First-principles data

formula	space group	case	theory	remark	result	experiment
Ti2Se3	R-3m	-	rVV10	-	atomic volume 21 Å3/atom	-
Pu2SOF2	P-4m2	P-4m2-ordered, unlike-pair fraction 67%	PBEsol	doubtful	calculated VBM–CBM gap 0.0 eV	-
Ca2W2N5	C2/m	-	PBEsol	-	ρ_calc 6.629 g/cm3; average nearest-neighbor distance ⟨d_NN⟩ 1.970 Å; lattice parameter along the a axis 12.33 Å; b lattice parameter 3.677 Å; unit-cell parameter c 5.812 Å; conventional unit cell angle β 100.1 degrees	-
GeFe2O4	Fd-3m	-3% biaxial strain in the (111) plane, other dimensions held	r2SCAN	-	magnetic moment 1.1 μB per atom	-
LaAu	P63/mmc	-	r2SCAN+rVV10	-	atomic volume 30 Å3/atom	-
Si2SbTe2Se	Pm	-	r2SCAN+rVV10	-	N(E) within ~0.4 eV of E_F 0.224 states/eV per atom	-
As2SSe2	C2/m	at 1 GPa	HSE06+D3(BJ)	-	calculated VBM–CBM gap 1.1 eV	As2SSe2 (amorphous) at ambient pressure: optical gap 1.62 eV (298 K, glass; edge at 15% transmission, 0.178 cm thick (absorption about 8 cm-1), optical transmission)
NpRh2Ge2	I4/mmm	+3% uniaxial strain parallel to [001]	LDA	-	N(E) within ~0.2 eV of E_F 2.036 states/eV per atom; electron spin polarization in an energy window around E_F 76.72 %; max. atomic spin moment m_s 3.553 μ_B; E(ε) − E(0) 8.070 meV atom⁻¹; axial stress under uniaxial loading (tensile positive) 5.292 GPa	-
C8H8Br4	P2_1/c	-	r2SCAN+D3(BJ)	-	atomic volume 13 Å3/atom	volume 13.40 Å³/atom (173 K, diffraction)
Co4NiVS8	R3m	+2% (0001) biaxial strain	PBEsol+DMFT	-	calculated VBM–CBM gap 0.0 eV	-
CaPbTeO6	P312	-	r2SCAN	-	atomic volume 14 Å3/atom	-
C15 TaCo2	Fd-3m	-	r2SCAN	-	ρ_calc 12.88 g/cm3; average nearest-neighbor distance ⟨d_NN⟩ 2.525 Å; lattice parameter along the a axis 6.754 Å; Co-site bond length averaged over the 6 nearest neighbours 2.388 Å	a = 6.761 Å (C15, 298 K); TaCo2 (α, MgZn2 type, P63/mmc): density 12.73 g/cm³ (X-ray density, X-ray diffraction)